Simulation summary

## PtRu₂GaAl₂ in Cmmm, (100) facet, slab thickness = 8.5 Å
PBE results
workfunction: 4.81 eV

## Bi4S3Te3 in Cm
RPBE+D3 results
calculated band gap: 0.54 eV
expt.: Bi2Te1.5S1.5 (alloy, R-3m): band gap = 0.2 eV (ARPES at 10-80 K)

## β-SiC, (110) facet, 15.4 Å layer with hydrogen surface passivation
PBEsol results
ionisation energy: 5.04 eV

## ordered W₀.₅Mo₀.₅O₃ in Pm, two-dimensional structure, layer number N = 1
PBE0@PBE results
remark: doubtful
electron affinity χ: 6.27 eV